Simulation summary

crystal  symmetry  theory  bulk modulus B [GPa]  lab value
rock-salt indium mononitride  #225  DFT (PBE)  156  bulk modulus 170 GPa
CdIn₂S₄ (cadmium thioindate)  #227  PET-OMat-S (machine-learned potential)  63  bulk modulus 78 GPa (powder, high-pressure X-ray diffraction)